formula & symmetry & system & functional & remark & result & measured \\
\hline
Ar & Fm$\bar{3}$m, no. 225 & pressure: 2 GPa & HSE06+D3 & - & average volume per atom 30.9 Å3/atom & - \\
Fe$_2$Ge$_2$Yb & I4/mmm, no. 139 & antiferromagnetic order between adjacent (110) planes & PBEsol+SOC & 4f levels left out & calculated E$_g$ 0.00 eV & Fe2Ge2Yb (I4/mmm): band gap 0 eV (a metal, no gap) \\
CdIn2O4 & P-42m & - & TM & - & calculated direct gap E$_g$,dir 0.720 eV & - \\
Ga$_2$N$_3$P$_3$Sc$_4$ & P3m1, no. 156 & - & HSEsol & - & calculated direct gap E$_g$,dir 0.930 eV; harmonic average of the effective mass of holes over crystal directions 0.349 m₀ & - \\
C8H20AuF6N4P & C2/m & at 4 GPa & TPSSh & - & calculated E$_g$ 4.30 eV & - \\
K5CuAs2 & R-3m & - & DFT (PBEsol) & - & VRH shear modulus G 7.71 GPa; modulus of elasticity (Hill average) 20.43 GPa; elastic stiffness coefficient c$_{11}$ 36.47 GPa; elastic stiffness coefficient c$_{12}$ 15.99 GPa; elastic stiffness coefficient c$_{13}$ 4.78 GPa & - \\
gamma-MnO$_2$ & C2/m, no. 12 & - & HSE06 hybrid DFT & not the ground state & calculated E$_g$ 2.38 eV & MnO2 (P42/mnm): band gap 0.26 eV (powder) \\
CuGaMg$_2$Se$_4$ & Ama2, no. 40 & - & AK13 & - & m$_e$* 0.26 m₀ & - \\
Cu$_2$NiSc$_2$ & I4/mmm, no. 139 & - & r2SCAN meta-GGA & - & average volume per atom 15.2 Å3/atom & - \\
Al$_2$GeRu$_2$Ta & I4/mmm, no. 139 & - & DFT (PBEsol) & - & minimum optical phonon frequency ω$_{min}$ at the Γ point (imaginary modes negative) 67.03 cm⁻¹ & - \\
InMoO$_4$ & Cmmm, no. 65 & - & DFT (PBEsol) & - & bulk modulus B 198 GPa & - \\
C$_7$Si$_2$Sn$_7$ & P3m1, no. 156 & - & DFT (PBEsol) & - & E$_{form}$ 1.04 eV per atom & - \\
PdTe$_2$ & P$\bar{3}$m1, no. 164 & +1.5% equibiaxial strain in (10$\bar{1}$0) & HSE06 hybrid DFT & - & calculated E$_g$ 0.00 eV & unstrained PdTe2 (C6, P-3m1): band gap 0 eV (a metal, no gap) \\
CaCu$_3$Si$_2$ & P6$_3$/mmc, no. 194 & - & r2SCAN meta-GGA & - & average volume per atom 15.7 Å3/atom & - \\
AsGaNi$_5$ & P4/mmm, no. 123 & - & DFT (PBEsol) & - & E$_{form}$ -0.30 eV per atom & - \\
Ta2Mo9 & C2/m & +2.25% shear strain between [001] and [010] & PET-OMat-S (machine-learned potential) & - & energy relative to the unstrained structure 2.258 meV per atom; σ$_{shear}$ 1.974 GPa & - \\
Co$_2$Nb & P6$_3$/mmc, no. 194 & -3% equibiaxial strain in (10$\bar{1}$0) & PBEsol+DMFT & - & maximum PM-phase persistent d-shell moment 0.344 μ_B; maximum instantaneous local moment of a d shell 1.746 μ_B; quasi-particle mass in units of the bare band mass 1.417 & - \\
AgAs$_3$Ge$_2$ & Imm2, no. 44 & - & DFT-LDA & doubtful: it includes the strain energy of another functional's geometry & E$_{form}$ 0.07 eV per atom & - \\
AlBIn$_2$N$_4$ & Pm, no. 6 & - & r2SCAN meta-GGA & - & harmonic average of the effective mass of holes over crystal directions 0.401 m₀ & - \\
CrMo$_5$Ta$_6$ & Immm, no. 71 & - & r2SCAN meta-GGA & - & average volume per atom 16.3 Å3/atom & - \\
HfSe$_6$TiV & Cm, no. 8 & under uniaxial strain of -3% in the [010] direction & BEEF-vdW & - & calculated E$_g$ 0.00 eV & - \\
F$_6$MgMo & P$\bar{3}$1c, no. 163 & +0.8% equibiaxial strain in (0001) & DFT (PBEsol) & - & average volume per atom 13.2 Å3/atom & - \\
Ta6FeP2 & P-62m & - & MACE-MPA-0 (machine-learned potential) & - & bulk modulus B 235 GPa & - \\
Mo$_4$Ti$_3$ & I4/mmm, no. 139 & constrained to the V$_3$Mo$_4$ lattice & r2SCAN-L & - & electronic DOS in a window of about ±0.2 eV centered on the Fermi energy 1.275 states/eV per atom & - \\
C16H11IO & P1 & - & rVV10 & - & harmonic average of the effective mass of holes over crystal directions 2.095 m₀; VRH shear modulus G 3.50 GPa; modulus of elasticity (Hill average) 9.60 GPa; Poisson's ratio (Voigt–Reuss–Hill average) 0.373 & - \\
SrZrSe3 & Pnma & -0.5% uniaxial strain along [001] & r2SCAN meta-GGA & - & harmonic average of the effective mass of holes over crystal directions 0.386 m₀; energy relative to the unstrained structure 0.123 meV per atom; stress along the uniaxial loading direction (positive for tension) -0.292 GPa & - \\
FeHf$_2$PtSb$_2$ & I$\bar{4}$2d, no. 122 & biaxially strained by +2.4% in the (001) plane, cell otherwise fixed & r2SCAN+rVV10 & doubtful & m$_e$* 2.79 m₀ & - \\
Hf$_2$NbO$_8$V & Cmm2, no. 35 & - & HSE06 hybrid DFT & - & largest single-site spin moment (m$_{max}$) 1.848 μ_B & - \\
CMoNTi & R3m, no. 160 & - & PET-OMAD-S (machine-learned potential) & - & VRH shear modulus G 161.5 GPa; modulus of elasticity (Hill average) 407.7 GPa; elastic stiffness coefficient c$_{11}$ 481.7 GPa; elastic stiffness coefficient c$_{12}$ 171.4 GPa; elastic stiffness coefficient c$_{13}$ 197.4 GPa; elastic stiffness coefficient c$_{33}$ 474.3 GPa & - \\
perovskite O$_3$ScV & - & - & r2SCAN meta-GGA & - & magnetization M 0.40 μB per atom & - \\
AgPRh$_5$ & P4/mmm, no. 123 & constrained to the Pd$_5$AgP lattice & r2SCAN meta-GGA & - & avg. NN distance r$_{NN}$ 2.511 Å; average first-shell bond length around the Rh site 2.664 Å & - \\
C$_4$Nb$_4$Ti & I4/m, no. 87 & - & PET-MAD-S 1.6 (machine-learned potential) & - & bulk modulus B 214 GPa & - \\